## MgAl2O4 spinel (Fd-3m), -4.5% uniaxial strain along [111]
r2SCAN results
remark: without LO-TO splitting
highest zone-center phonon: 803 cm⁻¹
measured: unstrained MgAl2O4 (cubic spinel, Fd-3m): highest zone-centre phonon = 768 cm⁻¹ (single crystal, confocal Raman)

## monoclinic ordered Cs$_{0.5}$Rb$_{1.5}$TlAgTe$_2$ (Pm)
HSE06 results
remark: without LO-TO splitting
highest zone-center phonon: 135 cm⁻¹

## monoclinic TiTaAl$_2$ (P2/m)
PET-OMat-S (machine-learned potential) results
remark: without LO-TO splitting
highest zone-center phonon: 320 cm⁻¹

## Zr2Cd (I4/mmm)
HSEsol results
remark: without LO-TO splitting
highest zone-center phonon: 197 cm⁻¹